Within RPBE, orthorhombic Ru5CuAl6 (Immm) is found to have a H adsorption energy (RPBE) of -0.56 eV.
Within r2SCAN, Sr4Cu2O7 (P21/c) is found to have a crystal density of 5.45 g/cc, a decomposition energy (negative if stable) of -33 meV per atom and a cohesive energy per atom of 4.88 eV per atom.
Within r²SCAN+rVV10, monoclinic YIn3S6 (P21/m) is found to have an atomic volume of 21 Å³ per atom.
cubic La3YO6 (Ia-3) was studied in DD-r²SCANH with spin-orbit coupling, where its excess of the smallest direct bandgap over the fundamental bandgap at the DD-r2SCANH level equals 0.18 eV.
Within r2SCAN, Hf2Co2Zn (Immm) is found to have a crystal density of 11.63 g/cc, a decomposition energy (negative if stable) of 60 meV per atom, a cohesive energy per atom of 5.02 eV per atom and an electronic density of states at the Fermi level N(EF) of 0.49 per eV per atom.
orthorhombic tetraarsenic trisulfide (Pnma) was studied in HSE06+D3, where its atomic volume equals 24 Å³ per atom. In the lab, As4S3 (Pnma) shows a volume of 26.08 Å³/atom (diffraction).
Within r2SCAN, orthorhombic Y2CuSe (Cmcm) is found to have an atomic volume of 23 Å³ per atom.
A dilute Pb solute in V2C (Pbcn) was studied in r2SCAN, where its ΔH_sol(Pb) equals 5.31 eV, its solution energy of Pb at the solubility limit equals 5.31 eV and its V(cell with one Pb solute) − V(pristine cell) equals 9.5 Å^3.
Cu2HgGeTeSe3 (Cm) was studied in the study of doping limits (r²SCAN+rVV10, against HSE06's band edges), where its EC − EF at the n-type doping limit equals -0.04 eV, its Fermi-level limit for hole doping, measured upward from the top of the valence band equals -0.06 eV and its doping limit (lesser of n-type and p-type) equals -0.06 eV.
Within r²SCAN+rVV10, InNb6Te3Se5 (P-6) is found to have a computed band gap Eg of 0.0 eV.
Within r2SCAN, a (105) slab of tetragonal Fe3Pd2 (I4/mmm) is found to have an E_surf of 1.8 J/m².
defect chalcopyrite cadmium gallium telluride was studied in r2SCAN, where its formation energy E_f of the most favorable swap defect between two different elements equals 0.38 eV.
Ag24NiSb7O32 (C2) was studied in r2SCAN, where its atomic volume equals 14 Å³ per atom.
tetragonal Cd6FeO8 (I4/mmm) was studied in r2SCAN, where its formation energy equals -1.3 eV per atom.
A (110) slab of orthorhombic Ba2PrGaS5 (Ima2) was studied in r2SCAN, where its E_surf equals 0.6 J/m².
rhombohedral La2NiAl6Si4 (R-3m) was studied in r2SCAN, where its bulk modulus K equals 86 GPa.
Within r2SCAN, triclinic AlGe (P-1) is found to have a crystal density of 3.91 g/cc, a decomposition energy (negative if stable) of 49 meV per atom, a cohesive energy per atom of 3.69 eV per atom and an electronic density of states at the Fermi level N(EF) of 0.02 per eV per atom.
Within r2SCAN, monoclinic SrWN3 (C2/c) is found to have a crystal density of 5.42 g/cc, a decomposition energy (negative if stable) of 243 meV per atom and a cohesive energy per atom of 5.45 eV per atom.
Within RPBE, a (001) slab of monoclinic Cu2Te3 (C2/m) is found to have a ΔE_COOH* (RPBE) of 0.10 eV, a ΔE_HCOO* (RPBE) of 0.08 eV and a DFT-RPBE adsorption energy of COOH relative to that of HCOO of 0.026 eV.
Within r²SCAN+rVV10, orthorhombic CuGePSe (Pca21) is found to have a modulus of elasticity in shear of 41 GPa and a Young modulus of 106 GPa.
orthorhombic Hg3Cd11 (Immm) was studied in r2SCAN, where its crystal density equals 9.58 g/cc, its decomposition energy (negative if stable) equals 36 meV per atom, its cohesive energy per atom equals 0.91 eV per atom and its electronic density of states at the Fermi level N(EF) equals 0.33 per eV per atom.
Within HSE06, orthorhombic TmGaS3 (Ama2) (remark: 4f levels left out) is found to have a computed band gap Eg of 2.9 eV.
Within r2SCAN, monoclinic TiTa2Nb2 (C2/m) (face: (4 0 -1)) is found to have a surface energy γ of the (40−1) face with its energetically favored termination of 2.15 J/m² and a WF of the (40−1) termination with the lowest surface energy of 4.56 eV.
Within HSE06, Pb3O2Br2 (C2/m) is found to have a computed direct gap Eg^dir of 2.43 eV.
Within derived from HSE06, and from the study of self-trapping (r²SCAN+rVV10, with the carrier's self-interaction removed), with any spin-orbit correction, orthorhombic NaSi2N3 (Cmc21) is found to have a computed bandgap with any SOC correction, minus the depth of the hole polaron level of 4.83 eV.
A (001) slab of tetragonal Ta5Pd2 (I4/mmm) was studied in r2SCAN, where its E_surf equals 1.8 J/m².
A (011) slab of orthorhombic cesium monoantimonide (P212121) was studied in the study of adsorption in HSE06 (starting from r²SCAN+rVV10's structures), where its E_ads of CO (HSE06) equals -0.14 eV.
Within r²SCAN, harmonic, Ti4GaN2 (P63/mmc) is found to have a minimum optical phonon frequency at q = 0 (r2SCAN, imaginary given as negative) of 15 cm⁻¹, a r2SCAN frequency of the highest-lying Γ phonon before the LO-TO correction of 587 cm⁻¹, a min. cell-doubling phonon freq. (r2SCAN, imaginary as negative) of 9 cm⁻¹, a phonon ω_min (r2SCAN, negative if imaginary, else 0) of 0 cm⁻¹, a r²SCAN maximum phonon frequency ω_max of 603 cm⁻¹ and a mean vibrational frequency from the r²SCAN functional of 327 cm⁻¹.
Within r2SCAN, orthorhombic La2Ni2Zn (Immm) is found to have an atomic volume of 20 Å³ per atom.
Within r²SCANh, monoclinic In8TiSi7O28 (Cm) is found to have a computed band gap Eg of 4.5 eV.
Within PBEsol, LaMoO4 (I41/a) is found to have a maximum atomic magnetic moment μ_max of 0.38 μB, a magnetisation μ0M of 0.00 T and a ferromagnetic stabilization energy relative to the lowest competing magnetic order of -2 meV per magnetic atom.
tetragonal Sc2Ir5SiB2 (P4/mbm) (element: Si) was studied in r²SCAN, harmonic, where its minimum optical phonon frequency at q = 0 (r2SCAN, imaginary given as negative) equals 82 cm⁻¹, its r2SCAN frequency of the highest-lying Γ phonon before the LO-TO correction equals 569 cm⁻¹, its min. cell-doubling phonon freq. (r2SCAN, imaginary as negative) equals 51 cm⁻¹, its phonon ω_min (r2SCAN, negative if imaginary, else 0) equals 0 cm⁻¹, its r²SCAN maximum phonon frequency ω_max equals 690 cm⁻¹ and its mean vibrational frequency from the r²SCAN functional equals 242 cm⁻¹.